Calculated properties

cubic ZrNiCuAl (F-43m); r2SCAN; bulk modulus K: 153 GPa
LaSeF (P63mc); PBEsol; computed direct band gap: 2.663 eV [observed: LaSeF (P4/nmm): band gap 2.3 eV (powder, diffuse reflectance)]
TaPtGa (F-43m); LDA; mean atomic volume: 17.5 Å³/atom
Mg2SiO4 (P-3m1); PET-OMat-S+D3(BJ) (machine-learned potential); mean atomic volume: 10.5 Å³/atom [observed: Mg2SiO4 (Pnma): volume 10.36 Å³/atom (295 K, diffraction)]
Mg6HgSe3Te4 (R3m); PBEsol; me*: 0.12 m₀
La3Tl2Ga (P-3m1); r2SCAN; bulk modulus K: 53 GPa
tetragonal LaPdSi (I41md), uniaxially strained by +0.75% along [110]; HSE06; computed band gap Eg: 0.00 eV
cubic PdAuSn (F-43m); LDA; density of electronic states g(E) within roughly 0.2 eV on either side of the Fermi level: 0.463 states/eV per atom; average vF: 9.485 10⁵ m/s
tetragonal Ti2ZrVGe2 (P-4m2), -1.5% biaxial (001) strain at constant perpendicular cell length; HSE06; computed band gap Eg: 0.00 eV
cubic Au3NbTe4 (P-43m); PBEsol (remark: doubtful); me*: 1.00 m₀
Mg5Se3Te2 (R3m); r2SCAN (remark: without LO-TO splitting); top zone-centre optical mode: 327 1/cm
Al4Sb3As (P21); LDA (remark: doubtful: it includes the strain energy of another functional's geometry); formation energy referenced to the Pa-3 phases of AlAs and AlSb: 15.45 meV/atom
tetragonal LaScGa2 (P4/mmm), uniaxially strained by +0.5% along [001]; mBEEF; density of electronic states g(E) within roughly 0.2 eV on either side of the Fermi level: 0.598 states/eV per atom; average vF: 3.934 10⁵ m/s; E_strain: 2.653 meV/atom; uniaxial stress (+ tensile, − compressive): 1.036 GPa
K2PbSe2O8 (R-3m); HSE06; computed band gap Eg: 5.30 eV
orthorhombic Al2Sn2Se3S (Fmm2), uniaxially strained by -4.5% along [010]; OFR2; density of electronic states g(E) within roughly 0.2 eV on either side of the Fermi level: 0.231 states/eV per atom; E_strain: 5.483 meV/atom; uniaxial stress (+ tensile, − compressive): -1.883 GPa
tetragonal Nb6Mn4AgPd (I4/mmm); r2SCAN; mean atomic volume: 15.2 Å³/atom
wurtzite BeO (P63mc), +2% uniaxial strain along [1-100]; SG4; E_strain: 3.154 meV/atom; uniaxial stress (+ tensile, − compressive): 7.647 GPa
tetragonal K2TlTaSe4 (I-42m), -3.6% biaxial (001) strain at constant perpendicular cell length; HSE06; computed direct band gap: 2.838 eV
hexagonal SrCo2Al3 (P6/mmm); SevenNet-l3i5 (machine-learned potential) (remark: without LO-TO splitting); top zone-centre optical mode: 340 1/cm
trigonal SrMn2P2 (P-3m1); PBEsol; density of electronic states g(E) within roughly 0.2 eV on either side of the Fermi level: 0.683 states/eV per atom; spin polarization near the Fermi level: 14.93 %; largest atomic spin magnetic moment: 1.734 Bohr magnetons
AlN, under biaxial strain of -3.6% in the (10-10) plane; PBEsol+D3(BJ); computed direct band gap: 4.358 eV [observed: unstrained AlN (wurtzite, P63mc): band gap 6.2 eV (298 K)]
BaCu4As2 (Cmmm), at 20 GPa; r2SCAN+SOC; density of electronic states g(E) within roughly 0.2 eV on either side of the Fermi level: 0.327 states/eV per atom
MnCo3Ga2 (P2/m); PBEsol; net spin moment: 0.72 Bohr magnetons per atom
hexagonal Ti3Ir2NiGa3 (P-62m); r2SCAN+rVV10; heat of formation: -0.83 eV per atom